With HSE06@PBE, we obtain for In2AlAs3 (Cc) (-2% biaxial strain in the (010) plane) a calculated bandgap energy of 1.1 eV. With LDA, we obtain for CaGa2 intermetallic (No. 191) (initialized in the P-3m1 phase) a calculated bandgap energy of 0.0 eV. In the lab, GeTe (R3m) shows a band gap of 0.6 eV (distorted rock salt). Calculations on alpha-germanium telluride (No. 160) with PBEsol yield a calculated bandgap energy of 0.4 eV. Calculations on AuAg intermetallic (No. 227) with LDA yield a calculated bandgap energy of 0.0 eV. Calculations on HgPb2Sn intermetallic (No. 8) (at p = 4.5 GPa) with LDA (VWN) yield a calculated bandgap energy of 0.0 eV. Measurements on NiO (R-3m) find a band gap of 4.0 eV (powder, O K-edge x-ray emission and absorption). With HSE06, we obtain for nickel oxide (No. 166) a calculated bandgap energy of 4.5 eV. When unstrained Pd2Si (P-62m) is measured, the band gap is 0 eV (a metal, no gap). With PBEsol, we obtain for hexagonal palladium silicide (ε_[1-100] = +1.2%, uniaxial) a calculated bandgap energy of 0.0 eV. With PBE+D3(BJ), we obtain for MoVS2Se2 (No. 156) (ε_biax = +3% in the (0001) plane, all other strains zero) a calculated bandgap energy of 0.0 eV. With LDA (VWN), we obtain for Ag3Cu3Ga2 (P-6m2) a calculated bandgap energy of 0.0 eV. Experimentally, MgSiAs2 (I-42d) has an optical gap of 1.83 eV (at an unstated temperature). With HSE06@PBE, we obtain for chalcopyrite MgSiAs2 (I-42d) a calculated bandgap energy of 1.8 eV. With PBE, we obtain for scandium zinc gallium carbide (ScZnGaC2) (No. 115) a calculated bandgap energy of 0.0 eV. With HSE06, we obtain for Sb2TeSe (No. 156) (using the Bi2TeSe cell parameters) (remark: doubtful: the gap is so narrow that the bands may be crossed or inverted) a calculated bandgap energy of 0.1 eV. In experiments on In0.5Ga0.5N (alloy, wurtzite, P63mc), the band gap is 1.75 eV (film, 295 K, optical absorption). With PBE, we obtain for indium gallium nitride (InGaN2) (No. 8) (ε_[010] = -0.5%, uniaxial) a calculated bandgap energy of 0.3 eV. With GW (G0W0@PBE), we obtain for α-CsPbI3 (Pm-3m) a calculated bandgap energy of 2.2 eV. Calculations on ZrSi3O8 (No. 21) with PBE yield a calculated bandgap energy of 4.2 eV. Calculations on Ca4Mg7Zn intermetallic (No. 38) ((001) in-plane biaxial strain of +2%) with LDA yield a calculated bandgap energy of 0.0 eV. Experimentally, unstrained BN (hexagonal, P63/mmc) has a band gap of 6.0 eV (direct). With non-SCC DFTB (tight binding), we obtain for wurtzite boron nitride (ε_[0001] = +0.5%, uniaxial) a calculated bandgap energy of 8.7 eV. With PBEsol, we obtain for Sb2MnFeO6 (R3) (+3% uniaxial strain along [0001]) a calculated bandgap energy of 0.0 eV. With HSE06@PBE, we obtain for beta-germanium nitride (initialized in the P63/m phase) a calculated bandgap energy of 3.3 eV. Calculations on SnSi3CGe3 (Cm) with HSE06 yield a calculated bandgap energy of 0.0 eV. Calculations on indium aluminum oxide (InAl3O6) (No. 6) with LDA yield a calculated bandgap energy of 1.6 eV. Calculations on CrTi6C4Al (No. 187) ((0001) in-plane biaxial strain of +0.5%) with PBEsol yield a calculated bandgap energy of 0.0 eV. Calculations on Mg2SSe (No. 156) with PBE yield a calculated bandgap energy of 2.8 eV. Calculations on a 2D sheet of In2SeS (uniaxially strained by +4.8% along a shortest lattice vector) with HSE06@PBE yield a calculated bandgap energy of 1.9 eV.